{"compound": "ordered Ge0.25Si0.75", "space_group": "P3m1", "method": "GGA-PBEsol", "bulk modulus B_0 [GPa]": 87}
{"compound": "beta-carborundum", "method": "GW (G0W0 from LDA)", "calculated band gap [eV]": 2.3, "expt.": "band gap = 2.39 eV (3C, 298 K)"}
{"compound": "YNiSb (yttrium nickel antimonide)", "space_group": "F-43m", "system": "uniaxial [001] strain of -1.5%", "method": "r²SCAN", "calculated minimum direct band gap [eV]": 1.395}
{"compound": "YP (yttrium(III) phosphide)", "space_group": "Fm-3m", "method": "GGA-PBEsol", "bulk modulus B_0 [GPa]": 91}
{"compound": "InB2P2As", "space_group": "P3m1", "method": "GGA-PBEsol", "Debye characteristic temperature from elastic data [K]": 392.9}
{"compound": "AlBN2", "space_group": "R3m", "system": "-3% equibiaxial strain in (11-20)", "method": "PBEsol on HSE06 bands + spin-orbit coupling", "spherically averaged electron mobility μ_n (300 K) [cm² V⁻¹ s⁻¹]": 223.1, "electron mobility μ_n (avg. in strained plane, T = 300 K) [cm² V⁻¹ s⁻¹]": 226.5, "electron drift mobility at room temperature, perpendicular to the strain plane [cm² V⁻¹ s⁻¹]": 216.1, "300 K hole mobility μ_p, avg. over crystal directions [cm² V⁻¹ s⁻¹]": 34.14, "average hole mobility in the strained plane at room temperature [cm² V⁻¹ s⁻¹]": 40.12, "p-type carrier mobility at room temperature, perpendicular to the plane of applied strain [cm² V⁻¹ s⁻¹]": 22.17}
{"compound": "hexagonal close-packed lutecium", "system": "P = 1 GPa", "method": "PET-OMAD-S (machine-learned potential)", "bulk modulus B_0 [GPa]": 51, "expt.": "Lu (hcp, P63/mmc) at ambient pressure: bulk modulus = 47.6 GPa (300 K)"}
{"compound": "Cu2ScGaO4 (copper scandium gallium oxide)", "space_group": "R-3m", "system": "superlattice period 1 + 1", "method": "LDA", "electron effective mass m* [m0]": 0.46}
{"compound": "ferroelectric lithium metaniobate", "space_group": "R3c", "system": "P = 8 GPa", "method": "GGA-PBEsol", "remark": "doubtful", "reciprocal of the direction-averaged inverse hole effective mass [m0]": 1.660}
{"compound": "Ba2InVO6", "space_group": "Fm-3m", "system": "on the lattice of Ba2InTaO6", "method": "mBJ", "calculated minimum direct band gap [eV]": 2.375}
{"compound": "defect chalcopyrite zinc gallium sulfide", "method": "LDA", "reciprocal of the direction-averaged inverse hole effective mass [m0]": 0.424}
{"compound": "ZnSiN2 (zinc silicon nitride)", "space_group": "P3m1", "system": "+2% equibiaxial strain in (0001)", "method": "PBE+D3(BJ)", "electron effective mass m* [m0]": 0.26}
{"compound": "AlB2As3", "space_group": "I-4m2", "method": "PW91", "bulk modulus B_0 [GPa]": 101}
{"compound": "Rb2SiF6 (rubidium silicofluoride)", "space_group": "Fm-3m", "method": "GGA-PBEsol", "average volume per atom [Å³/atom]": 16}
{"compound": "Ta (elemental tantalum)", "space_group": "Im-3m", "method": "GGA-PBEsol", "bulk modulus B_0 [GPa]": 207, "expt.": "bulk modulus = 200 GPa"}
{"compound": "ZrIrSi3 (zirconium iridium silicide)", "space_group": "I4mm", "method": "GGA-PBE", "density of states N(E) averaged over approximately E_F ± 0.2 eV [states/eV per atom]": 0.413, "G_Hill [GPa]": 33.55, "Hill-averaged Young's modulus [GPa]": 93.62, "C11 [GPa]": 181.6, "C12 [GPa]": 138.7, "C13 [GPa]": 111.0}
{"compound": "layered LiCoO2", "space_group": "R-3m", "method": "GGA-PBEsol", "remark": "doubtful", "relative permittivity ε_r (electronic contribution, averaged over directions)": 8.864, "orientationally averaged refractive index in the long-wavelength limit": 2.977}
{"compound": "zinc-blende ZnSe", "space_group": "F-43m", "method": "AM05", "electron effective mass m* [m0]": 0.10, "expt.": "electron mass = 0.13 m_e"}
{"compound": "α-diplatinum silicide", "system": "P = 4 GPa", "method": "GGA-PBEsol", "ab-plane electron-phonon resistivity at room temperature [uOhm cm]": 4.496, "phonon-limited resistivity along the c axis at room temperature [uOhm cm]": 3.352, "EPC constant λ": 0.263, "electron mean free path at room temperature [nm]": 37.73, "expt.": "Pt2Si (I4/mmm): resistivity = 35.2 μΩ cm (film, 295 K, four-point probe)"}
{"compound": "AlZrC2 (aluminum zirconium carbide)", "space_group": "R-3m", "method": "GGA-PBEsol", "formation energy [eV per atom]": -0.1}
{"compound": "marcasite-type RuTe2", "space_group": "Pnnm", "method": "GGA-PBEsol", "ρ_calc [g cm⁻³]": 8.666, "mean nearest-neighbor separation [Å]": 2.621, "unit-cell parameter a [Å]": 5.285, "unit cell dimension b [Å]": 6.408, "c-axis lattice parameter [Å]": 4.031, "average distance from the Ru site to its 6 nearest neighbors [Å]": 2.633, "expt.": "a = 5.292, b = 6.404, c = 4.012 Å (on the paper's own axes); RuTe2 (pyrite, Pa-3): density = 9.066 g/cm³"}
{"compound": "YRu2Si2 (yttrium ruthenium silicide)", "space_group": "I4/mmm", "method": "GGA-PBE", "density of states N(E) averaged over approximately E_F ± 0.2 eV [states/eV per atom]": 0.515}
{"compound": "B2 TiRu", "space_group": "Pm-3m", "system": "P = 9 GPa", "method": "GGA-PBEsol", "density of states N(E) averaged over approximately E_F ± 0.2 eV [states/eV per atom]": 0.267, "average v_F [10⁵ m/s]": 6.984, "G_Hill [GPa]": 130.2, "Hill-averaged Young's modulus [GPa]": 337.0, "C11 [GPa]": 506.0, "C12 [GPa]": 155.5}
{"compound": "Nowotny–Juza lithium zinc phosphide", "system": "uniaxial [111] strain of -0.75%", "method": "GGA-PBEsol", "average volume per atom [Å³/atom]": 15, "expt.": "unstrained LiZnP (F-43m): volume = 16.08 Å³/atom (diffraction)"}